Simulation summary

1. osbornite (NTi), biaxial ε∥ = +1%, (110) plane: DFT (PBEsol) V/N 9.4 Å3/atom; vs expt.: unstrained NTi (Fm-3m): volume = 9.51 Å³/atom (diffraction)
2. AgAl₂Co₂ (space group I4/mmm): DFT (PBE) ρ_calc 6.840 g/cm3, average nearest-neighbour interatomic distance 2.534 Å, a 2.859 Å, Ag-site bond length averaged over the 14 nearest neighbours 2.952 Å
3. CoNiPt (space group P3m1): DFT (PBEsol) density of states within about 0.2 eV of the Fermi energy 1.158 states/eV per atom, average electron speed at the Fermi level 3.314 10⁵ m/s, spin polarisation near the Fermi level -70.02 %, largest on-site spin moment 1.800 Bohr magnetons
4. In₃Mn₃O₁₄V₂ (space group P31m): PBE+U largest on-site spin moment 4.100 Bohr magnetons
5. rhombohedral perovskite LaMnO₃, spin polarization neglected: hybrid DFT (HSE06) (remark: doubtful: it includes the strain energy of another functional's geometry) total energy relative to the ferromagnetically initialized calculation 2574 meV per Mn atom
6. AlPbZr₄ (space group P6̄m2): PET-OMAD-S (machine-learned potential) V/N 21.2 Å3/atom
7. Al₆CoNiRu (space group P3m1), keeping the RuCoNiSi₆ lattice: DFT (PBE) average nearest-neighbour interatomic distance 2.351 Å, average distance from the Al site to its first coordination shell 2.565 Å
8. ordered Hf₀.₅Ti₀.₅N (space group Pmmn): MACE-MPA-0 (machine-learned potential) lowest q = 0 optical phonon frequency ν_opt (minus sign if imaginary) 131.7 cm^-1
9. Mn2Ni4ZnGe (space group C2/m), +1.2% uniaxial strain along [001]: MACE-MPA-0 (machine-learned potential) V/N 12.2 Å3/atom
10. S₂V, 2D sheet: DFT (PBE) a 3.181 Å, average nearest-neighbour interatomic distance 2.366 Å, geometric thickness (center to center of the outermost atoms) 2.982 Å
11. LuNbO₄ (space group P4̄m2), at 4 gigapascals: MACE-MPA-0 (machine-learned potential) V/N 11.0 Å3/atom
12. NbO₈TaW₂ (space group Pm), uniaxially strained by +3% along [001]: DFT (r2SCAN) V/N 11.4 Å3/atom
13. BiKO₂ (space group R3̄m), at 5 gigapascals: BLYP computed Eg^dir 1.764 eV
14. calcite-type NNaO₃: DFT (LDA) electron band mass 2.30 m₀
15. PSc (space group Fm3̄m), at 16 gigapascals: DFT (PBEsol) density of states within about 0.2 eV of the Fermi energy 0.135 states/eV per atom
16. Mg₃S₅TeZn₃ (space group P3m1): GLLB-SC direction-averaged hole mass mh (harmonic mean) 0.329 m₀
17. ordered W₀.₅Mo₀.₅Se₂ (space group P6̄m2): rev-vdW-DF2 computed band gap Eg 0.85 eV; vs expt.: W0.5Mo0.5Se2 (monolayer, P63/mmc): optical gap = 1.57 eV (monolayer, 300 K, photoluminescence)
18. Ge₂IrNi₃Si₂ (space group Pm): MS2 density of states within about 0.2 eV of the Fermi energy 0.269 states/eV per atom
19. Cl₆Cs₂InLi (space group P4/mmm), biaxial ε∥ = +1.6%, (001) plane: DFT (PBE) V/N 31.0 Å3/atom; vs expt.: unstrained Cl6Cs2InLi (R-3m): volume = 28.02 Å³/atom (diffraction)
20. C₅Hf₂Ta₃ (space group R3̄m), uniaxially strained by -0.5% along [11̄00]: RPBE V/N 11.8 Å3/atom
21. Ba₂CdO₆Os (space group Fm3̄m): WC magnetization M 0.20 Bohr magnetons per atom
22. N₈Si₃Zr₃ (space group R3): HSE06@PBE computed Eg^dir 3.790 eV
23. ordered Sn₀.₂₅Si₀.₇₅O₂ (space group Cmmm), ε = +2.4% along [100], all other strain components zero: DFT (PBEsol) static dielectric constant κ 14.2
24. BiK₂SbTe₄ (space group C2/m): DFT (PBEsol) V/N 35.3 Å3/atom
25. ordered AlP₀.₂₅As₀.₇₅ (space group Cm), biaxial ε∥ = -0.75%, (001) plane: PBE0@PBE computed Eg^dir 3.174 eV
26. CGeSi₂ (space group Cm), biaxial ε∥ = -1.2%, (010) plane: DFT (PBEsol) a 18.32 Å, cell parameter along the b axis 3.444 Å, unit cell dimension c 5.923 Å, ρ_calc 3.963 g/cm3, average nearest-neighbour interatomic distance 2.038 Å, minimum first-shell distance around C 1.878 Å
27. F₆InScTl₂ (space group Fm3̄m): PET-OMat-S (machine-learned potential) (remark: without LO-TO splitting) highest phonon wavenumber at q = 0 (without LO–TO splitting) 487 cm^-1
28. TaWSSe3 (space group P3m1): PBE+D3(BJ) density of states within about 0.2 eV of the Fermi energy 0.434 states/eV per atom, G_Hill 35.80 GPa, VRH-averaged elastic modulus E 88.84 GPa, second-order elastic constant C11 185.1 GPa, second-order elastic constant C12 51.48 GPa, second-order elastic constant C13 10.75 GPa
29. H₈Li₃N₄Tl (space group I4̄): DFT (PBEsol) electron band mass 1.28 m₀
30. MoSn₂ (space group P6₂22), biaxial ε∥ = +1.6%, (0001) plane: hybrid DFT (HSE06) (remark: doubtful: the step to a band edge, which was taken from another method's bands, may not hold here) computed Eg^dir 0.739 eV
31. ordered Bi₂Se₁.₅Te₁.₅, 2D sheet, keeping the Bi₄S₃Te₃ lattice: DFT (PBE) (remark: without LO-TO splitting) highest phonon wavenumber at q = 0 (without LO–TO splitting) 166 cm^-1
32. PtS₄Sn, 2D sheet, uniaxial strain εxx = +3%, x ∥ shortest lattice vector: BLYP electron band mass 0.63 m₀